Relaxed structures from a DFT study of Sc on As's site in As2Se3 (P21/c)

They can include metastable forms and reference structures, such as a clean host or a free molecule. Learned potentials proposed many of the starting structures, and made any amorphous part.

A periodic cell (As23ScSe36, charge +1, net moment 1 μB), relaxed in HSE06:
60
Lattice="0 9.9959 0 0.1042 0 12.0943 12.9675 0 0.0064" pbc="T T T"
As 3.799 6.765 0.163
As 8.161 6.797 0.171
As 12.474 6.752 0.163
Se 0.138 8.82 1.143
Se 4.441 8.81 1.197
Se 8.821 8.822 1.221
Se 1.828 2.036 1.392
Se 6.243 2.097 1.487
Se 10.569 2.07 1.482
Se 6.62 5.965 1.846
Se 10.945 5.947 1.863
Se 2.258 5.962 1.85
As 1.688 8.068 2.84
As 6.021 8.055 2.85
As 10.405 8.054 2.861
As 0.514 3.022 3.168
As 9.182 3.047 3.221
As 4.905 3.083 3.264
Se 8.531 0.922 4.127
Se 12.951 0.883 4.124
Se 4.346 0.965 4.233
Se 0.321 7.017 4.558
Se 4.682 7.044 4.605
Se 9.027 7.059 4.6
Se 2.119 3.783 4.808
Se 6.499 3.82 4.921
Se 10.723 3.686 4.956
As 11.361 1.554 5.811
As 7.11 1.722 5.886
As 2.749 1.758 5.879
As 1.711 8.176 6.187
As 10.502 8.177 6.17
As 6.039 8.273 6.201
Se 2.362 6.144 7.238
Se 11.001 6.14 7.282
Se 6.863 6.307 7.267
Se 4.129 2.932 7.518
Se 12.595 2.581 7.594
Se 8.522 2.954 7.575
Se 9.013 9.207 7.85
Se 0.197 8.989 7.906
Se 4.498 9.031 7.902
As 3.919 6.928 8.899
As 12.582 6.904 8.934
As 8.384 7.125 8.951
Sc 10.614 1.842 9.206
As 2.794 1.873 9.232
As 7.005 2.01 9.26
Se 2.026 3.926 10.208
Se 6.5 4.103 10.271
Se 10.703 4.138 10.283
Se 12.796 1.095 10.593
Se 2.535 7.932 10.615
Se 6.91 8.026 10.644
Se 11.212 7.964 10.636
Se 4.393 1.202 10.906
Se 8.624 1.2 10.934
As 0.453 3.073 11.833
As 4.951 3.261 11.962
As 9.278 3.303 11.989

A periodic cell (As23ScSe36), relaxed in HSE06:
60
Lattice="0 9.9959 0 0.1042 0 12.0943 12.9675 0 0.0064" pbc="T T T"
As 12.469 6.743 0.18
As 3.798 6.753 0.171
As 8.161 6.786 0.173
Se 0.157 8.801 1.175
Se 4.429 8.805 1.199
Se 8.818 8.823 1.204
Se 1.89 2.084 1.405
Se 6.226 2.084 1.465
Se 10.564 2.076 1.468
Se 2.275 5.937 1.868
Se 6.62 5.97 1.856
Se 10.939 5.95 1.885
As 6.018 8.066 2.849
As 1.68 8.036 2.868
As 10.392 8.067 2.862
As 0.555 3.053 3.154
As 4.872 3.064 3.243
As 9.137 3.072 3.159
Se 12.949 0.925 4.095
Se 8.497 0.951 4.096
Se 4.321 0.953 4.23
Se 0.304 7.003 4.585
Se 4.68 7.055 4.605
Se 9.008 7.082 4.599
Se 2.154 3.797 4.807
Se 10.678 3.727 4.869
Se 6.449 3.824 4.91
As 11.35 1.632 5.774
As 7.104 1.744 5.879
As 2.716 1.757 5.877
As 1.676 8.187 6.211
As 10.486 8.187 6.181
As 6.034 8.274 6.211
Se 2.359 6.151 7.242
Se 10.985 6.132 7.263
Se 6.839 6.291 7.26
Se 12.636 2.64 7.484
Se 4.088 2.898 7.536
Se 8.554 2.921 7.553
Se 4.497 9.03 7.914
Se 9 9.176 7.871
Se 0.177 8.971 7.954
As 3.914 6.924 8.905
As 12.557 6.862 8.94
As 8.374 7.085 8.944
Sc 10.903 1.815 9.247
As 7.056 1.982 9.233
As 2.702 1.893 9.254
Se 2.049 3.974 10.217
Se 6.511 4.067 10.247
Se 10.761 4.145 10.277
Se 2.528 7.92 10.626
Se 11.2 7.934 10.642
Se 6.907 8 10.641
Se 12.772 1.07 10.873
Se 4.34 1.197 10.895
Se 8.717 1.206 10.86
As 0.47 3.108 11.856
As 4.939 3.249 11.933
As 9.307 3.296 11.95

A periodic cell (As23ScSe36, charge -1, net moment 1 μB), relaxed in HSE06:
60
Lattice="0 9.9959 0 0.1042 0 12.0943 12.9675 0 0.0064" pbc="T T T"
As 3.813 6.744 0.19
As 12.421 6.726 0.183
As 8.082 6.756 0.203
Se 0.158 8.775 1.167
Se 4.404 8.8 1.232
Se 8.762 8.813 1.201
Se 1.861 2.032 1.363
Se 6.245 2.074 1.468
Se 10.568 2.08 1.453
Se 2.278 5.915 1.876
Se 6.58 5.965 1.949
Se 10.896 5.98 1.917
As 1.673 8.011 2.87
As 6.001 8.084 2.894
As 10.343 8.111 2.877
As 0.561 3.036 3.116
As 9.163 3.117 3.14
As 4.897 3.046 3.252
Se 12.943 0.933 4.089
Se 8.567 1 4.125
Se 4.357 0.933 4.258
Se 0.3 6.994 4.592
Se 4.673 7.106 4.67
Se 8.982 7.248 4.677
Se 2.164 3.783 4.769
Se 10.721 3.811 4.818
Se 6.466 3.836 4.904
As 11.346 1.708 5.753
As 2.717 1.749 5.862
As 7.185 1.785 5.921
As 1.679 8.163 6.221
As 10.545 8.389 6.21
As 6.042 8.32 6.269
Se 2.377 6.127 7.244
Se 10.908 6.248 7.244
Se 6.791 6.293 7.308
Se 12.644 2.682 7.469
Se 4.077 2.894 7.527
Se 8.554 3.083 7.562
Se 9.258 9.522 7.872
Se 0.202 8.958 7.972
Se 4.471 9.047 7.953
As 12.497 6.847 8.928
As 3.921 6.918 8.915
As 8.286 6.947 9.031
Sc 10.841 1.663 9.081
As 2.7 1.875 9.243
As 7.074 2.064 9.22
Se 2.022 3.94 10.211
Se 10.779 4.044 10.197
Se 6.491 4.117 10.29
Se 2.52 7.886 10.644
Se 11.154 7.907 10.649
Se 6.813 7.922 10.688
Se 12.723 1.014 10.821
Se 4.351 1.178 10.872
Se 8.687 1.232 10.853
As 0.412 3.05 11.814
As 4.927 3.219 11.95
As 9.329 3.317 11.92

A periodic cell (As23ScSe36, charge -2), relaxed in HSE06:
60
Lattice="0 9.9959 0 0.1042 0 12.0943 12.9675 0 0.0064" pbc="T T T"
As 3.808 6.741 0.191
As 7.996 6.697 0.192
As 12.374 6.737 0.184
Se 0.133 8.78 1.17
Se 8.682 8.771 1.185
Se 1.868 1.997 1.342
Se 4.385 8.785 1.256
Se 6.308 2.062 1.449
Se 10.584 2.069 1.449
Se 2.257 5.908 1.869
Se 10.881 5.971 1.937
Se 6.505 5.892 1.995
As 1.651 8.003 2.865
As 5.961 8.022 2.923
As 10.275 8.109 2.862
As 0.6 3.01 3.104
As 9.172 3.114 3.131
As 4.972 3.024 3.241
Se 12.955 0.923 4.086
Se 8.603 0.992 4.135
Se 4.47 0.916 4.319
Se 0.295 6.981 4.597
Se 2.217 3.75 4.747
Se 4.608 7.09 4.694
Se 8.954 7.293 4.709
Se 10.741 3.844 4.784
Se 6.527 3.845 4.881
As 11.346 1.736 5.732
As 2.775 1.726 5.859
As 7.239 1.793 5.939
As 1.678 8.149 6.226
As 10.558 8.447 6.21
As 5.996 8.313 6.271
Se 10.874 6.286 7.241
Se 2.367 6.115 7.256
Se 12.665 2.709 7.435
Se 6.672 6.247 7.359
Se 4.084 2.907 7.533
Se 8.593 3.163 7.547
Se 9.328 9.666 7.826
Se 0.193 8.947 7.972
Se 4.442 9.046 7.963
As 12.455 6.843 8.936
As 3.917 6.906 8.929
Sc 10.842 1.687 9.02
As 8.205 6.803 9.032
As 7.102 2.2 9.22
As 2.727 1.879 9.261
Se 2.017 3.941 10.214
Se 10.849 4.052 10.208
Se 6.566 4.246 10.336
Se 2.509 7.888 10.656
Se 6.777 7.872 10.69
Se 11.085 7.885 10.651
Se 12.715 0.989 10.787
Se 8.699 1.284 10.822
Se 4.386 1.186 10.871
As 0.401 3.016 11.798
As 9.375 3.341 11.917
As 4.985 3.225 11.963

A periodic cell (As23ScSe36, charge +1, net moment 1 μB), relaxed in HSE06:
60
Lattice="0 9.9959 0 0.1042 0 12.0943 12.9675 0 0.0064" pbc="T T T"
As 3.815 6.767 0.149
As 12.49 6.734 0.165
As 8.171 6.799 0.164
Se 0.155 8.805 1.138
Se 4.452 8.809 1.192
Se 8.839 8.823 1.214
Se 1.805 2.033 1.392
Se 6.219 2.102 1.497
Se 10.543 2.074 1.49
Se 2.283 5.954 1.84
Se 6.631 5.972 1.842
Se 10.953 5.935 1.86
As 1.705 8.055 2.835
As 6.034 8.061 2.847
As 10.422 8.047 2.853
As 0.491 3.012 3.174
As 9.162 3.049 3.233
As 4.873 3.086 3.272
Se 8.508 0.922 4.133
Se 12.936 0.867 4.12
Se 4.328 0.954 4.223
Se 0.341 6.999 4.553
Se 4.696 7.041 4.601
Se 9.041 7.055 4.593
Se 2.088 3.779 4.82
Se 6.465 3.823 4.934
Se 10.711 3.673 4.965
As 11.346 1.533 5.81
As 7.082 1.721 5.887
As 2.74 1.752 5.876
As 1.727 8.159 6.183
As 10.518 8.162 6.17
As 6.055 8.274 6.192
Se 2.405 6.129 7.226
Se 11.003 6.121 7.283
Se 6.875 6.309 7.263
Se 4.114 2.931 7.522
Se 12.565 2.562 7.601
Se 8.489 2.955 7.585
Se 9.017 9.207 7.839
Se 0.219 8.974 7.902
Se 4.518 9.037 7.893
As 3.946 6.933 8.891
As 12.598 6.886 8.923
As 8.392 7.129 8.949
Sc 10.572 1.838 9.227
As 2.776 1.873 9.237
As 6.959 2.017 9.268
Se 2.014 3.928 10.209
Se 6.467 4.113 10.277
Se 10.66 4.156 10.288
Se 12.765 1.108 10.608
Se 2.549 7.933 10.601
Se 11.233 7.94 10.629
Se 6.913 8.029 10.64
Se 4.371 1.201 10.917
Se 8.581 1.206 10.946
As 0.432 3.089 11.834
As 4.923 3.263 11.972
As 9.247 3.309 11.997

A periodic cell (As23ScSe36, charge +2), relaxed in DD-RSH-CAM:
60
Lattice="0 9.9959 0 0.1042 0 12.0943 12.9675 0 0.0064" pbc="T T T"
As 3.773 6.834 0.148
As 12.438 6.88 0.131
As 8.108 6.755 0.181
Se 0.043 8.949 1.132
Se 8.739 8.793 1.224
Se 4.447 8.851 1.212
Se 2.045 2.122 1.472
Se 6.3 2.073 1.519
Se 10.502 2.022 1.554
Se 6.552 5.928 1.846
Se 10.983 5.985 1.839
Se 2.185 6.061 1.822
As 1.62 8.185 2.797
As 5.987 8.024 2.865
As 10.337 8.053 2.852
As 0.608 3.072 3.218
As 9.06 3.064 3.222
As 4.95 3.107 3.283
Se 0.04 0.911 4.081
Se 8.474 0.918 4.124
Se 4.337 0.997 4.253
Se 0.275 7.137 4.545
Se 8.995 6.955 4.559
Se 4.589 7.051 4.595
Se 10.695 3.713 4.861
Se 2.156 3.855 4.871
Se 6.512 3.81 4.985
As 11.357 1.61 5.715
As 7.089 1.683 5.912
As 2.762 1.81 5.92
As 10.451 8.073 6.119
As 5.981 8.258 6.17
As 1.565 8.368 6.195
Se 2.179 6.333 7.239
Se 11.008 6.081 7.278
Se 6.762 6.283 7.264
Se 12.573 2.514 7.519
Se 8.651 2.773 7.583
Se 4.158 2.973 7.553
Se 8.908 9.12 7.771
Se 4.486 9.095 7.876
Se 12.96 9.107 8.021
Sc 10.727 1.135 8.724
As 3.831 7.018 8.868
As 12.509 6.948 8.953
As 8.288 7.051 8.952
As 7.076 1.888 9.242
As 2.841 1.992 9.316
Se 6.64 4.021 10.217
Se 11 3.489 10.316
Se 2.296 4.127 10.27
Se 6.833 7.949 10.645
Se 2.524 8.043 10.622
Se 11.073 8.003 10.614
Se 8.723 1 10.824
Se 4.442 1.236 10.943
Se 12.441 1.778 10.996
As 9.238 3.051 11.999
As 5.09 3.292 11.96
As 0.888 3.506 12.091

A periodic cell (As23ScSe36, charge +1, net moment 1 μB), relaxed in DD-RSH-CAM:
60
Lattice="0 9.9959 0 0.1042 0 12.0943 12.9675 0 0.0064" pbc="T T T"
As 3.799 6.767 0.164
As 8.161 6.799 0.172
As 12.475 6.752 0.165
Se 0.137 8.819 1.146
Se 4.439 8.811 1.199
Se 8.82 8.823 1.222
Se 1.829 2.035 1.391
Se 6.241 2.095 1.487
Se 10.567 2.069 1.481
Se 6.619 5.967 1.846
Se 10.945 5.948 1.864
Se 2.259 5.964 1.851
As 1.687 8.068 2.842
As 6.02 8.056 2.851
As 10.404 8.055 2.861
As 0.516 3.023 3.165
As 9.181 3.047 3.219
As 4.906 3.084 3.264
Se 8.53 0.923 4.125
Se 12.951 0.884 4.119
Se 4.346 0.967 4.233
Se 0.323 7.015 4.559
Se 4.683 7.042 4.606
Se 9.028 7.059 4.601
Se 2.12 3.784 4.805
Se 6.501 3.82 4.921
Se 10.721 3.688 4.951
As 11.362 1.557 5.804
As 7.111 1.723 5.885
As 2.748 1.76 5.877
As 1.71 8.174 6.189
As 10.505 8.175 6.17
As 6.038 8.271 6.202
Se 2.361 6.142 7.24
Se 11 6.139 7.284
Se 6.866 6.308 7.269
Se 4.126 2.933 7.518
Se 12.596 2.579 7.583
Se 8.526 2.951 7.578
Se 9.018 9.208 7.85
Se 0.196 8.987 7.908
Se 4.498 9.029 7.902
As 3.918 6.928 8.9
As 12.58 6.902 8.935
As 8.386 7.127 8.952
Sc 10.618 1.839 9.202
As 2.793 1.872 9.232
As 7.004 2.011 9.261
Se 2.024 3.924 10.208
Se 6.498 4.103 10.271
Se 10.701 4.144 10.287
Se 12.795 1.088 10.603
Se 2.537 7.934 10.616
Se 6.911 8.027 10.645
Se 11.212 7.964 10.637
Se 4.392 1.201 10.905
Se 8.629 1.202 10.931
As 0.45 3.071 11.833
As 4.949 3.259 11.962
As 9.278 3.306 11.989

A periodic cell (As23ScSe36), relaxed in DD-RSH-CAM:
60
Lattice="0 9.9959 0 0.1042 0 12.0943 12.9675 0 0.0064" pbc="T T T"
As 12.47 6.745 0.182
As 3.798 6.755 0.173
As 8.161 6.787 0.175
Se 0.157 8.803 1.177
Se 4.428 8.806 1.201
Se 8.818 8.824 1.205
Se 1.889 2.082 1.403
Se 6.224 2.083 1.466
Se 10.562 2.075 1.468
Se 2.275 5.938 1.868
Se 6.62 5.972 1.857
Se 10.94 5.952 1.886
As 1.679 8.036 2.869
As 6.016 8.066 2.85
As 10.39 8.068 2.863
As 0.557 3.054 3.151
As 4.873 3.065 3.244
As 9.137 3.073 3.158
Se 12.949 0.926 4.092
Se 8.496 0.952 4.095
Se 4.321 0.955 4.23
Se 0.306 7.001 4.586
Se 4.681 7.053 4.606
Se 9.01 7.081 4.6
Se 2.155 3.798 4.805
Se 10.679 3.728 4.866
Se 6.45 3.825 4.911
As 11.351 1.633 5.77
As 7.105 1.745 5.878
As 2.716 1.759 5.875
As 1.675 8.184 6.213
As 10.488 8.185 6.182
As 6.033 8.272 6.212
Se 2.358 6.149 7.244
Se 10.984 6.131 7.265
Se 6.842 6.292 7.262
Se 12.636 2.638 7.48
Se 4.086 2.9 7.535
Se 8.557 2.919 7.555
Se 4.497 9.028 7.915
Se 9.004 9.178 7.87
Se 0.176 8.969 7.954
As 3.912 6.923 8.907
As 12.556 6.861 8.941
As 8.375 7.087 8.945
Sc 10.895 1.814 9.243
As 7.056 1.982 9.233
As 2.703 1.892 9.253
Se 2.048 3.971 10.216
Se 6.51 4.065 10.247
Se 10.756 4.15 10.28
Se 2.53 7.922 10.626
Se 11.201 7.935 10.643
Se 6.908 8.001 10.642
Se 12.771 1.065 10.874
Se 4.34 1.196 10.893
Se 8.72 1.207 10.858
As 0.467 3.103 11.852
As 4.939 3.247 11.933
As 9.305 3.298 11.951

A periodic cell (As23ScSe36, charge -1, net moment 1 μB), relaxed in DD-RSH-CAM:
60
Lattice="0 9.9959 0 0.1042 0 12.0943 12.9675 0 0.0064" pbc="T T T"
As 3.813 6.746 0.191
As 12.421 6.73 0.185
As 8.083 6.759 0.205
Se 0.158 8.777 1.169
Se 4.403 8.8 1.234
Se 8.762 8.815 1.203
Se 1.861 2.03 1.361
Se 6.243 2.074 1.468
Se 10.566 2.079 1.452
Se 2.279 5.917 1.877
Se 6.58 5.967 1.949
Se 10.896 5.982 1.918
As 1.672 8.012 2.871
As 5.999 8.084 2.895
As 10.342 8.112 2.878
As 0.564 3.035 3.114
As 9.164 3.118 3.14
As 4.899 3.047 3.252
Se 12.943 0.934 4.086
Se 8.567 1.001 4.125
Se 4.359 0.936 4.259
Se 0.302 6.993 4.593
Se 4.673 7.104 4.671
Se 8.983 7.248 4.679
Se 2.166 3.783 4.767
Se 10.722 3.813 4.815
Se 6.468 3.837 4.903
As 11.347 1.71 5.749
As 2.718 1.751 5.861
As 7.184 1.785 5.919
As 1.68 8.16 6.223
As 10.547 8.386 6.211
As 6.04 8.321 6.268
Se 2.378 6.125 7.245
Se 10.907 6.246 7.245
Se 6.794 6.294 7.308
Se 12.643 2.679 7.466
Se 4.075 2.896 7.526
Se 8.555 3.081 7.564
Se 9.263 9.521 7.873
Se 0.201 8.955 7.972
Se 4.471 9.045 7.954
As 12.495 6.846 8.93
As 3.92 6.917 8.916
As 8.287 6.945 9.032
Sc 10.832 1.667 9.081
As 2.701 1.875 9.242
As 7.073 2.065 9.22
Se 2.02 3.937 10.21
Se 10.778 4.05 10.202
Se 6.49 4.116 10.291
Se 2.522 7.888 10.644
Se 6.816 7.924 10.687
Se 11.155 7.908 10.65
Se 12.721 1.008 10.821
Se 4.351 1.176 10.871
Se 8.689 1.232 10.851
As 0.41 3.045 11.811
As 4.926 3.217 11.949
As 9.328 3.317 11.921

A periodic cell (As23ScSe36, charge -2), relaxed in DD-RSH-CAM:
60
Lattice="0 9.9959 0 0.1042 0 12.0943 12.9675 0 0.0064" pbc="T T T"
As 3.806 6.743 0.193
As 7.999 6.701 0.194
As 12.374 6.74 0.186
Se 0.133 8.782 1.172
Se 8.682 8.774 1.188
Se 1.868 1.994 1.34
Se 4.385 8.786 1.257
Se 6.306 2.063 1.45
Se 10.581 2.068 1.449
Se 2.258 5.91 1.87
Se 10.881 5.974 1.937
Se 6.505 5.895 1.993
As 1.649 8.003 2.866
As 5.959 8.023 2.924
As 10.275 8.111 2.864
As 0.603 3.01 3.101
As 9.172 3.115 3.131
As 4.973 3.028 3.241
Se 12.954 0.925 4.083
Se 8.603 0.992 4.136
Se 4.475 0.919 4.324
Se 0.297 6.978 4.598
Se 2.219 3.749 4.745
Se 4.609 7.087 4.695
Se 8.954 7.293 4.711
Se 10.741 3.845 4.78
Se 6.53 3.847 4.877
As 11.348 1.738 5.729
As 2.776 1.726 5.859
As 7.236 1.791 5.935
As 1.679 8.146 6.227
As 10.56 8.443 6.211
As 5.993 8.316 6.27
Se 10.874 6.283 7.241
Se 2.368 6.113 7.256
Se 12.664 2.707 7.432
Se 6.676 6.251 7.356
Se 4.083 2.909 7.533
Se 8.593 3.159 7.547
Se 9.33 9.659 7.829
Se 0.192 8.943 7.971
Se 4.441 9.043 7.963
As 12.453 6.841 8.936
As 3.915 6.903 8.93
Sc 10.832 1.693 9.02
As 8.207 6.804 9.031
As 7.1 2.2 9.22
As 2.728 1.879 9.259
Se 2.015 3.938 10.213
Se 10.849 4.058 10.214
Se 6.564 4.245 10.335
Se 2.51 7.889 10.656
Se 6.781 7.874 10.688
Se 11.086 7.886 10.651
Se 12.712 0.984 10.787
Se 8.7 1.284 10.821
Se 4.385 1.185 10.869
As 0.4 3.01 11.795
As 9.374 3.341 11.918
As 4.984 3.222 11.962

A periodic cell (As23ScSe36, charge +1, net moment 1 μB), relaxed in DD-RSH-CAM with forces of up to 0.10 eV/Å left:
60
Lattice="0 9.9959 0 0.1042 0 12.0943 12.9675 0 0.0064" pbc="T T T"
As 12.49 6.735 0.166
As 3.815 6.769 0.15
As 8.171 6.801 0.166
Se 0.155 8.805 1.14
Se 4.452 8.811 1.193
Se 8.839 8.824 1.216
Se 1.804 2.031 1.391
Se 6.217 2.1 1.497
Se 10.541 2.072 1.489
Se 2.283 5.956 1.84
Se 6.632 5.974 1.842
Se 10.953 5.936 1.861
As 1.704 8.056 2.836
As 6.032 8.061 2.847
As 10.421 8.047 2.854
As 0.492 3.012 3.172
As 9.162 3.049 3.231
As 4.874 3.087 3.272
Se 8.507 0.924 4.132
Se 12.937 0.867 4.117
Se 4.328 0.955 4.222
Se 0.342 6.997 4.553
Se 4.697 7.04 4.601
Se 9.042 7.054 4.594
Se 2.088 3.78 4.817
Se 6.466 3.824 4.933
Se 10.71 3.674 4.962
As 11.347 1.535 5.804
As 7.082 1.722 5.886
As 2.74 1.754 5.874
As 1.727 8.157 6.185
As 10.52 8.16 6.17
As 6.055 8.273 6.193
Se 2.405 6.127 7.227
Se 11.002 6.12 7.284
Se 6.877 6.309 7.264
Se 4.111 2.933 7.521
Se 12.565 2.56 7.594
Se 8.491 2.952 7.588
Se 9.02 9.207 7.839
Se 0.22 8.973 7.902
Se 4.518 9.036 7.893
As 3.945 6.933 8.892
As 12.596 6.886 8.924
As 8.393 7.129 8.95
Sc 10.575 1.837 9.226
As 2.777 1.873 9.236
As 6.958 2.017 9.268
Se 2.012 3.925 10.21
Se 6.465 4.112 10.277
Se 10.657 4.162 10.291
Se 12.767 1.102 10.613
Se 2.55 7.934 10.602
Se 11.234 7.941 10.63
Se 6.914 8.03 10.641
Se 4.37 1.2 10.916
Se 8.583 1.207 10.944
As 0.429 3.087 11.833
As 4.922 3.261 11.972
As 9.246 3.31 11.997
